* MoIr5 in Cmmm, no. 65: DFT (LDA) mean density of states in a window of roughly ±0.2 eV centred on E_F 0.734 states/eV per atom
* Mg2Zn2SiGeO8 in Cm, no. 8: DFT-PBEsol volume 11.4 Å³/atom
* KScSiSe2S2 in P21, no. 4: DFT-PBEsol directionally averaged hole effective mass (harmonic mean) 1.215 m_0
* Co2Cu4AgMg in Pmm2: DFT-PBEsol ΔH_f 0.20 eV per atom
* Hf2Zr2NbS10 in P3m1, no. 156, at 0.5 GPa: HSE06+D3(BJ) calculated VBM–CBM gap 0.00 eV
* C10H8Cl2F2N2Pt in P-1, no. 2, at 1.5 GPa: rVV10 (remark: without LO-TO splitting) top zone-centre optical mode 3171 cm⁻¹
* MnS2 in P63mc, -1.2% biaxial strain in the (0001) plane: rev-vdW-DF2 magnetic moment 0.92 Bohr magnetons per atom
* C8H12 in C2/c, no. 15, at 6 GPa: rVV10 volume 6.4 Å³/atom [observed: C8H12 (C2/c) at ambient pressure: volume = 7.89 Å³/atom (133 K, diffraction)]
* MnNi10 in C2/m: MEAM (force field) volume 11.1 Å³/atom
* Ti3Cr2C2N3 in I4mm, no. 107, at 8 GPa: DFT (LDA) magnetic moment 0.26 Bohr magnetons per atom
* B2SbAs in Cm, no. 8, +1% uniaxial strain along [100]: GW (G0W0 from r2SCAN) calculated lowest direct band-gap energy E_dir 1.278 eV
* Nb2Mo2CN3 in P3m1, -1.2% uniaxial strain along [0001]: DFT-r2SCAN mean density of states in a window of roughly ±0.2 eV centred on E_F 0.387 states/eV per atom, strain energy 2.839 meV atom⁻¹, uniaxial stress (tension positive) -6.858 GPa
* Cd7BeS6Se2 in P3m1, no. 156: DFT-PBEsol volume 24.3 Å³/atom
* Mn3Sn2Se2 in R-3m, no. 166: SCAN (remark: doubtful: it relaxed to a cell whose proportions differ from the given one's by over 8%) volume 20.2 Å³/atom
* Hf4NiSb in P4/mcc: DFT-r2SCAN ΔH_f -0.36 eV per atom
* Ta5Nb3Mn4In4 in I4mm, no. 107, at 2.5 GPa: DFT-PBEsol reflectivity at 589 nm 60.17 %, n at 589 nm 4.406, extinction coefficient κ (λ = 589 nm) 3.876, n at 193 nm 1.247, extinction coefficient κ (λ = 193 nm) 2.861
* RuIr7 in Fm-3m: PBEsol+DMFT max. long-lived d moment (PM state) 0.133 μ_B, largest equal-time local magnetic moment of any d shell 1.574 μ_B, quasiparticle mass enhancement 1.036
* AuGaTeSe in P4mm, no. 99: rev-vdW-DF2 mean density of states in a window of roughly ±0.2 eV centred on E_F 0.362 states/eV per atom
* MnC18N5H16O4 in P-1, no. 2, +4.5% uniaxial strain along [001], other dimensions held: RS-DDH largest atomic spin magnetic moment 3.450 μ_B
* KOsAlH6 in P312, no. 149: HSEsol calculated VBM–CBM gap 3.52 eV
* TiIrGe in P-6m2, no. 187: HISS bulk modulus B 234 GPa
* PbSnS2 in Amm2, +1% biaxial strain in the (001) plane, other dimensions held: MS0 average electron effective mass 0.22 m_0
* Co6AgAl2 in Fmmm, no. 69: DFT-HSE06 (remark: doubtful: it relaxed to a cell whose proportions differ from the given one's by over 8%) magnetic moment 1.22 Bohr magnetons per atom
* NiPtCo6 in P4/nmm: SevenNet-0 (machine-learned potential) lowest zone-centre optic mode frequency (negative when imaginary) 54.78 cm⁻¹